Crystal  Space group  Case  Method  Remark  Result  experiment
ordered BaIn0.5Ga0.5  P4/mmm, #123  -  DFT-r2SCAN  -  mean Bader charge on barium atoms 1.13 e; mean Bader charge on indium atoms -1.09 e; mean Bader charge on gallium atoms -1.17 e  -
La5SnBi4  I4/m, #87  -  r²SCAN+rVV10  -  lightness (L*) 65; a* 2; CIELAB b* (+ yellow, − blue) -4; colour coordinate C* (CIELAB) 4  -
Ti6SnSb  Pm-3, #200  -  DFT-r2SCAN  -  N(E_F) including spin-orbit coupling 1.02 per eV per atom  -
Ba2BiGeS5  Cmc21, #36  -  r²SCAN+rVV10  metallic, and in good metals electrons carry most of the heat  ratio of bulk modulus to shear modulus 1.96; speed of sound (longitudinal) 3.86 km s⁻¹; transverse acoustic velocity 2.13 km s⁻¹; v_m 2.37 km s⁻¹; characteristic Debye temperature Θ 236 K; minimum lattice thermal conductivity 0.50 W m⁻¹ K⁻¹  -
CsAuSiS3  C2/m, #12  -  r²SCAN+rVV10  -  electric field gradient V_zz at Cs 8.69 ×10²¹ V/m²; (V_xx − V_yy)/V_zz at the Cs site 0.13; Cs quadrupolar coupling constant C_Q (absolute value) 0.721 MHz; maximum cesium nuclear quadrupole resonance (NQR) frequency 0.154 MHz; electric field gradient V_zz at Si -2.85 ×10²¹ V/m²; (V_xx − V_yy)/V_zz at the Si site 0.88  -
Pd4Pt  R-3m, #166  -  DFT-r2SCAN  -  interband ε_2 at 0.5 eV 71; interband ε_2 at 0.75 eV 52; interband ε_2 at 1 eV 42; interband ε_2 at 1.25 eV 35; interband ε_2 at 1.5 eV 30; interband ε_2 at 2 eV 18  -
ordered PtIn0.5Ga0.5  P21/m, #11  -  DFT-r2SCAN  -  lightness (L*) 77; a* 2; CIELAB b* (+ yellow, − blue) 1; colour coordinate C* (CIELAB) 2  -
RbLiUCl6  P-31c  -  r²SCAN+U  -  mean Bader charge on rubidium atoms 0.90 e; mean Bader charge on lithium atoms 0.92 e; mean Bader charge on uranium atoms 2.45 e; mean Bader charge on chlorine atoms -0.71 e  -
Tl3Sc2USe6  C2/m, #12  -  r²SCAN+rVV10  -  m*_DOS (electrons) 2.2 m₀; conduction band effective density of states N_c at 300 K 8.4e+19 cm^-3; energy distance to the next-lowest conduction band with the same spin orientation 0.01 eV; valence-band hole effective mass 13 m₀; valence-band density-of-states effective mass 12 m₀; valence band effective density of states N_v at 300 K 1.1e+21 cm^-3  -
MoMn5Co6  Immm, #71  -  DFT-r2SCAN  -  electric field gradient V_zz at Mo -0.66 ×10²¹ V/m²; (V_xx − V_yy)/V_zz at the Mo site 0.86; Mo quadrupolar coupling constant C_Q (absolute value) 0.350 MHz; maximum molybdenum nuclear quadrupole resonance (NQR) frequency 0.095 MHz  -
CuIrSiS4  Imma, #74  -  DFT-r2SCAN  -  E_f -0.65 eV atom⁻¹  -
CaN2  C2/c, #15  -  DFT-r2SCAN  -  d(log moment)/d(log volume) 0.96; bulk modulus 76.5 GPa  CaN2 (I4/mmm): bulk modulus 89 GPa (298 K, synchrotron powder XRD in a diamond-anvil cell)
ZnGa4Al  C2/c, #15  -  DFT-r2SCAN  -  Bader volume averaged over Zn sites 16.7 Å^3; Bader volume averaged over Ga sites 18.8 Å^3; Bader volume averaged over Al sites 13.1 Å^3  -
VCo3  Pm-3m  -  DFT-r2SCAN  -  real dielectric function ε_1(633 nm) -1.5; Im(ε) at 633 nm 48  -
SrB2Se6  Cmc21  -  r²SCAN+rVV10  -  m*_DOS (electrons) 1.1 m₀; conduction band effective density of states N_c at 300 K 2.9e+19 cm^-3; E_CB2 − E_CB1 0.23 eV; valence-band hole effective mass 1.8 m₀; valence-band density-of-states effective mass 4.5 m₀; valence band effective density of states N_v at 300 K 2.4e+20 cm^-3  -
PdPtSi2  P21/m  -  DFT-r2SCAN  -  absorption cross section per unit volume of a small sphere in water from 400 to 700 nm 13 μm²/μm³; absorption cross section per unit volume of a small sphere in water from 700 to 1350 nm 8.3 μm²/μm³  -
BaY2Ag3  P4/mmm, #123  -  DFT-r2SCAN  -  absorption cross section per unit volume of a small sphere in water from 400 to 700 nm 27 μm²/μm³; absorption cross section per unit volume of a small sphere in water from 700 to 1350 nm 9.8 μm²/μm³  -
ReTc  P-6m2, #187  -  DFT-r2SCAN  -  interband ε_2 at 3 eV 29; interband ε_2 at 5 eV 18  -
TiMnIrSi  F-43m, #216  -  DFT-r2SCAN  -  mean Bader charge on titanium atoms 1.44 e; mean Bader charge on manganese atoms 0.00 e; mean Bader charge on iridium atoms -1.81 e; mean Bader charge on silicon atoms 0.37 e  -
Sc3Ni20B6  Fm-3m, #225  -  DFT-r2SCAN  -  D(E_F) 0.56 per eV per atom  -
SrCu6Sn2  P4/mmm, #123  Mössbauer hyperfine parameters of 119Sn  DFT-r2SCAN  -  Sn IS vs. CaSnO3 or SnO2 1.83 mm/s; QS(Sn) -0.89 mm/s; electric field gradient V_zz at Sn 10.7 ×10²¹ V/m²; (V_xx − V_yy)/V_zz at the Sn site 0.00  -
Fe2NiPd6  Fmmm, #69  -  DFT-r2SCAN  -  magnetization M 1.05 μB per atom  -
La2MgZn3Ge4  P-4m2  -  DFT-r2SCAN  -  interband ε_2 averaged over 800–2500 nm 28  -
TiNbC2  R-3m, #166  -  DFT-r2SCAN  -  interband ε_2 at 0.5 eV 18; interband ε_2 at 0.75 eV 8.9; interband ε_2 at 1 eV 7.1; interband ε_2 at 1.25 eV 7.1; interband ε_2 at 1.5 eV 7.9; interband ε_2 at 2 eV 8.1  -